Simulation summary

HSE06 gives a (10-10)-oriented surface of Er3CuSiS7 (P6_3) (terminated by S over S and Er, from the bulk band edges) (remark: 4f levels left out) an IP of 6.3 eV.
HSE06 gives a (10-10)-oriented surface of CaIr2P2 (P3_221) (terminated by a half-occupied layer of P over Ca, from the bulk band edges) an IP of 3.7 eV.
HSE06 gives a (111)-oriented surface of ordered Ba0.75Sr0.25S (P4/mmm) (terminated by BaS over BaS and SrS, from the bulk band edges) an IP of 5.0 eV.
HSE06 predicts that a (001)-oriented surface of Si2BAs (I-42d) (terminated by BAs over 2 Si, from the bulk band edges) has an IP of 5.2 eV.
HSE06 predicts that the (011) surface of Sb2S3 (P21/m) (ending in 2 Sb over S, from the bulk band edges) has an IP of 5.0 eV.
r2SCAN gives a (100)-oriented surface of Sr2Cu3O5 (Cmmm) (terminated by Sr2Cu3O5 over Sr2Cu3O5, from the bulk band edges) an IP of 4.4 eV.
r²SCAN+rVV10 gives a (100)-oriented surface of cubic Cs3Sb (terminated by a half-occupied layer of Cs over CsSb, from the bulk band edges) (remark: The ionisation energy lies outside the usual range, so it may be wrong) an IP of 1.6 eV. As measured, Cs3Sb (phase not stated) has an ionisation energy of 2.05 eV (intrinsic photoelectric threshold).
r²SCAN+U predicts that the (310) surface of Li3TiF6 (C2/c) (ending in Li over Li2F3, 3 F, Li and LiF2, from the bulk band edges) has an IP of 4.8 eV.
r²SCAN+rVV10 predicts that a (210)-oriented surface of ordered Mg0.25Cd0.75Te (P-43m) (terminated by Cd (out of MgCd) over a half-occupied layer of Te, a half-occupied layer of Cd and 2 Te, from the bulk band edges) has an IP of 5.5 eV.
HSE06 predicts that a (11-1)-oriented surface of AgInTeSe (Cc) (terminated by Ag over Se and Ag, from the bulk band edges) has an IP of 5.6 eV.
HSE06 predicts that a (10-11)-oriented surface of InGeTe3 (P-31m) (terminated by Te over In, from the bulk band edges) has an IP of 5.6 eV.
r2SCAN gives a (100)-oriented surface of green phase BaY2CuO5 (terminated by YO2 over BaO, from the bulk band edges) an IP of 4.0 eV.
HSE06 predicts that a (10-11)-oriented surface of hexagonal WSi2 (P6_222) (terminated by 2 Si over Si, from the bulk band edges) has an IP of 4.7 eV.
HSE06 gives a (010)-oriented surface of Ba4Sn3O10 (Cmce) (terminated by O over Ba and Sn, from the bulk band edges) an IP of 5.3 eV.
r2SCAN predicts that a (10-14)-oriented surface of NaNdS2 (R-3m) (terminated by NaNdS2 over NaNdS2, from the bulk band edges) (remark: 4f levels left out) has an IP of 5.4 eV.
r2SCAN predicts that the (311) surface of half-Heusler TaCoSn (F-43m) (ending in half a plane of Sn over Ta, from the bulk band edges) has an IP of 5.0 eV.
r2SCAN gives the (10-14) surface of CaIn2HfO6 (R3) (ending in O over 2 O, from the bulk band edges) an IP of 7.2 eV.
r²SCAN+rVV10 predicts that a (100)-oriented surface of Ba3SnP3 (P2_1/c) (terminated by a half-occupied layer of Ba over P, from the bulk band edges) has an IP of 2.2 eV.
r2SCAN predicts that a (101)-oriented surface of Ga2GeS (I-42d) (terminated by a half-occupied layer of Ga over S, Ga and Ge, from the bulk band edges) has an IP of 5.0 eV.
r2SCAN gives a (010)-oriented surface of Li3PS4 (Pmn2_1) (terminated by Li2S2 over PS, from the bulk band edges) an IP of 6.3 eV.
r2SCAN gives the (10-11) surface of LaSeF (P63/mmc) (ending in half a plane of Se over F, from the bulk band edges) an IP of 6.1 eV.
r²SCAN+rVV10 predicts that the (023) surface of GeNTe (C2/m) (ending in half a plane of Te over Ge, from the bulk band edges) has an IP of 4.3 eV.
HSE06 gives a (010)-oriented surface of ZnSiAsP (Cc) (terminated by ZnAs over SiP, from the bulk band edges) an IP of 5.6 eV.
HSE06 gives a (110)-oriented surface of NiSb2F8 (C2/c) (terminated by 2 F over Sb, from the bulk band edges) an IP of 9.3 eV.
HSE06 gives a (10-10)-oriented surface of CuSCN (P6_3mc) (terminated by CuSCN over CuSCN, from the bulk band edges) an IP of 5.5 eV. In experiments on CuSCN (beta-CuSCN, P63mc), the ionisation energy is 5.72 eV (film, synchrotron photoelectron spectroscopy).
HSE06 gives a (101)-oriented surface of LaY7O12 (I2_12_12_1) (terminated by LaO2 over Y2O2, from the bulk band edges) an IP of 5.1 eV.
HSE06 predicts that a (010)-oriented surface of monoclinic Sr2CoWO6 (terminated by O over O, from the bulk band edges) has an IP of 6.5 eV.
r²SCAN+rVV10 predicts that the (110) surface of Cu2BeGeTe4 (I-4) (ending in CuBeTe2 over CuGeTe2, from the bulk band edges) has an IP of 5.3 eV.
r²SCAN+rVV10 gives a (110)-oriented surface of CuMg2InSe4 (Cm) (terminated by Se over Mg, Se and In, from the bulk band edges) an IP of 4.5 eV.
r²SCAN+U gives a (111)-oriented surface of Cs3Co(NO2)6 (Fm-3) (terminated by a half-occupied layer of Cs over 3 O, from the bulk band edges) an IP of 5.4 eV.
r2SCAN gives a (112)-oriented surface of ordered Mg0.5Cd0.5S (P-4m2) (terminated by MgCdS2 over MgCdS2, from the bulk band edges) an IP of 6.5 eV.
HSE06 gives a (100)-oriented surface of Ba2AlSbO6 (Fm-3m) (terminated by AlSbO4 over Ba2O2, from the bulk band edges) an IP of 7.3 eV.